TaTi3O8 [#148] by DFT-r2SCAN => volume 9.9 Å³/atom
Pb2CdZnSe4 [Pmmm] by MACE-MPA-0 (machine-learned potential) => volume 25.9 Å³/atom
Ba2PbWO6 [#12] by DFT-PBEsol => volume 15.9 Å³/atom
calcium nickel nitride (CaNiN) [#131] by DFT (LDA) => volume 13.9 Å³/atom; vs expt.: volume = 14.98 Å³/atom (diffraction)
Cu2N2C2SO [#6] by SevenNet-l3i5+D3(BJ) (machine-learned potential) (remark: doubtful: it relaxed to a cell whose proportions differ from the given one's by over 8%) => volume 14.6 Å³/atom
NbSi2C3 [P3m1], at 3 GPa by DFT-PBEsol => volume 11.3 Å³/atom
Na6CdSn2 [#12] by DFT-r2SCAN => volume 28.9 Å³/atom
Ti2N2Se [#194] by SevenNet-l3i5 (machine-learned potential) => volume 13.0 Å³/atom
C11b Cr2Al by DFT-r2SCAN => volume 12.4 Å³/atom
CuCr2IO6 [#146] by DFT-r2SCAN => volume 10.9 Å³/atom
YRu3Si2 [#191] by PET-MAD-S 1.6 (machine-learned potential) => volume 15.9 Å³/atom
Cs2InSbI6 [Fm-3m] by DFT-r2SCAN => volume 47.9 Å³/atom
Cr3Mg4Al4 [#8] by DFT-r2SCAN => volume 17.4 Å³/atom
TaW3Cu2 [#65], uniaxial strain ε = -1.5% along [010] by EAM (force field) (remark: doubtful: it relaxed to a cell whose proportions differ from the given one's by over 8%) => volume 15.3 Å³/atom
Mg2ScCrO6 [#12] by DFT-PBEsol => volume 10.2 Å³/atom
ordered PbSe0.5Te0.5 [#31] by rev-vdW-DF2 => volume 32.2 Å³/atom
cesium magnesium fluoride (CsMgF3) [#221], initial space group P4/mbm by DFT (LDA) => volume 13.8 Å³/atom
MgCdBe2Se4 [P3m1] by WC => volume 21.8 Å³/atom
MgLa2VO6 [R-3] by DFT-PBEsol => volume 11.7 Å³/atom
LuAuSi [#187], uniaxial strain ε = +1.5% along [0001] by PET-OMat-S (machine-learned potential) => volume 19.4 Å³/atom; vs expt.: unstrained LuAuSi (P-6m2): volume = 18.79 Å³/atom (diffraction)
CuTiNS [R-3m], at 8 GPa by PET-OMat-S (machine-learned potential) => volume 12.3 Å³/atom
SrBi2O4 [#12] by rev-vdW-DF2 => volume 18.2 Å³/atom
VNb5Sn2 [P-4m2], -0.8% biaxial strain in the (100) plane by DFT-PBEsol => volume 17.6 Å³/atom
In2BiSbO8 [#71] by DFT-r2SCAN => volume 12.9 Å³/atom
Mg7MnO8 [#123] by SevenNet-l3i5 (machine-learned potential) => volume 9.9 Å³/atom
C20H17N3O3 [#1], under 4 GPa by MACE-MPA-0+D3(BJ) (machine-learned potential) => volume 8.5 Å³/atom; vs expt.: C20H17N3O3 (P1) at ambient pressure: volume = 10.45 Å³/atom (293 K, diffraction)
GdKSe2 [R-3m] by DFT-HSE06 => volume 29.8 Å³/atom
BaZrN2 [#129], uniaxial strain ε = -1.5% along [001] by DFT-r2SCAN => volume 18.1 Å³/atom
MnSnPAs [#24] by PET-OMat-S (machine-learned potential) (remark: not the ground state; doubtful: it relaxed to a cell whose proportions differ from the given one's by over 8%) => volume 25.5 Å³/atom
B20 ruthenium monosilicide, (111)-plane biaxial strain: -0.75% by DFT-PBEsol => volume 12.8 Å³/atom
TlSbP2S6 [#4] by DFT-r2SCAN => volume 25.4 Å³/atom
PtCo5Al6 [#65], under 2 GPa by DFT-r2SCAN => volume 11.8 Å³/atom